Computed values

In3Tl3Rb4 (Imm2) by r2SCAN+rVV10 -> formation energy -0.2 eV per atom
dicobalt arsenide (P-62m) by GGA-PBE -> formation energy -0.1 eV per atom; vs measured: Co2As (phase not stated): formation enthalpy = -13.5 kcal/mol (298 K)
Sc2Fe3CoO8 (Imm2) by r2SCAN+U -> density 4.62 g/cm³, energy above competing phases 41 meV/atom
TiBa2Si2O8 (P4bm), gap: G0W0, wavelength: 589, thickness: 500 by r²SCAN -> theoretical Kane energy of the transition across the least direct gap 0.08 eV
W3Sr2Li2O12 (R32) by HSE06 -> volume 19 Å³ per atom
LiMnPO4 (Cmcm), element: Li by r2SCAN+U -> energy above rivals once emptied of Li -47 meV per atom
Cs3SF (Pnma) by GGA-PBE -> density 3.94 g/cm³, energy above competing phases 17 meV/atom, cohesive energy 2.92 eV/atom
NiCo3Mn2Ge2 (I-42d), transition: Curie by PBE force theorem, Monte Carlo -> Curie temperature by the force theorem 885 K
Pt2SeBr2 (I-4m2) by an optimally tuned hybrid with spin-orbit coupling -> theoretical band gap 1.8 eV
K2Cu3InS4 (C222) by GGA-PBE -> density 3.96 g/cm³, energy above competing phases 93 meV/atom, cohesive energy 3.29 eV/atom
CrFe3Sr4O8 (P4/mmm) by r²SCAN -> formation energy -2.3 eV per atom
sodium fluoride (Pm-3m) by r2SCAN+rVV10 -> formation energy -2.8 eV per atom; vs measured: NaF (villiaumite, Fm-3m): formation enthalpy = -2.972 eV/atom (298 K)
RhScSi2 (Pnma) by GGA-PBE -> formation energy -0.9 eV per atom
Tc2MnBaO6 (R3) by r2SCAN+U -> largest atomic moment 4.31 μB, magnetisation 0.48 T, lead of parallel spins over the best other order 19 meV per magnetic atom
CaNaSbO4 (P2/m) by r²SCAN -> density 4.65 g/cm³, energy above competing phases 14 meV/atom, cohesive energy 4.67 eV/atom
MnSbO4 (I41md) by r2SCAN+rVV10 -> lead of parallel spins over the best other order 53 meV per magnetic atom
nickelous hydroxide (Pmn21) by HSE06 -> volume 8 Å³ per atom; vs measured: Ni(OH)2 (P-3m1): volume = 7.80 Å³/atom (293 K, diffraction)
Co2La6Sr3N9 (I4/mmm) by r²SCAN -> density 6.08 g/cm³, energy above competing phases 4 meV/atom, cohesive energy 5.25 eV/atom, states at Fermi level 0.12 per eV per atom
CsCrF3 (P3121) by r²SCAN -> density 4.86 g/cm³, energy above competing phases 83 meV/atom, cohesive energy 4.22 eV/atom
Sr3BrCl2F3 (C2/m) by GGA-PBE -> theoretical band gap 5.5 eV
RuCrSr2O6 (R-3), transition: Curie by r2SCAN linear response, mean field -> mean-field Curie temperature by linear response 795 K
BiMgNa (P4/nmm) by HSE06 -> theoretical band gap 0.7 eV
Mn3MoB4 (Pmm2) by r²SCAN -> magnetic moment 0.9 μB per atom
Eu2O3 (R-3c) by r²SCAN -> magnetic moment 2.4 μB per atom